Calculated properties

TaCo2 (space group Fd-3m) (-1% (111) biaxial strain) was studied in DFT (PBEsol), where its density of states within about 0.2 eV of the Fermi energy equals 1.347 states/eV per atom, its spin polarization near the Fermi level equals -18.20 %, its maximum local spin moment equals 0.343 μB and its E_strained − E_unstrained equals 4.850 meV atom⁻¹.

Within SCAN, wurtzite silver iodide is found to have a mean atomic volume of 35 Å3/atom. Experimentally, it has a volume of 34.03 Å³/atom (diffraction).

Within MEAM (force field), wurtzite AlN (space group P63mc) (+2.25% shear strain between [1-100] and [0001]) is found to have an E_strained − E_unstrained of 1.135 meV atom⁻¹ and a shear stress of 1.545 GPa.

YAlO3 (space group R32) was studied in SevenNet-l3i5+D3(BJ) (machine-learned potential) (remark: without LO-TO splitting), where its ω_max(Γ) equals 704 cm-1.

Sc2BN3 (space group P-3m1) was studied in DFT-LDA, where its lowest ω_opt(Γ) (< 0 if imaginary) equals -515.3 cm-1.

ordered In0.25Ga0.375Al0.375N (space group Pm) (+1% (100) biaxial strain) was studied in DFT (PBEsol), where its average electron effective mass equals 0.17 m_0.

RbCuO (space group I4/mmm) (initial space group I-4m2) was studied in revPBE+D3(BJ), where its E − E(I4/mmm) equals 0.00 meV atom⁻¹.

BeZnS2 (space group P-6m2) was studied in DFT-LDA, where its mean atomic volume equals 17 Å3/atom.

Within PBE+D3(BJ), a two-dimensional structure of ordered In0.5Ga0.5Se (biaxially strained in plane by +3%) is found to have a calculated bandgap of 1.2 eV.

Within DFT-LDA, ordered Sn0.5Si1.5Ge3Pb (space group P31m) (-2.4% (0001) biaxial strain) is found to have a mean atomic volume of 23 Å3/atom.

Within DFT-LDA, MgSiTe3 (space group Cm) (at 1.5 GPa) (remark: doubtful) is found to have a density of states within about 0.2 eV of the Fermi energy of 0.211 states/eV per atom.

Within PBE+D3(BJ), Mg2CdCaSe4 (space group Cm) (+3% biaxial strain in the (001) plane) is found to have a calculated bandgap of 1.8 eV.

Within GLLB-SC, Cs2LiVS4 (space group Fddd) ([010] axis strained uniaxially by +2.4%) is found to have a directionally averaged hole effective mass (harmonic mean) of 2.712 m_0.

CaC2-type barium carbide was studied in rSCAN, where its calculated smallest direct gap equals 2.599 eV.

Within WC, antimony (space group P4/mmm) is found to have a mean atomic volume of 29 Å3/atom. Experiment gives Sb (R-3m) a volume of 29.99 Å³/atom (78 K, diffraction).

Mo2Al2Cu (space group I4mm) was studied in SevenNet-0 (machine-learned potential) (remark: doubtful: it relaxed to a cell whose proportions differ from the given one's by over 8%), where its lowest ω_opt(Γ) (< 0 if imaginary) equals 71.18 cm-1.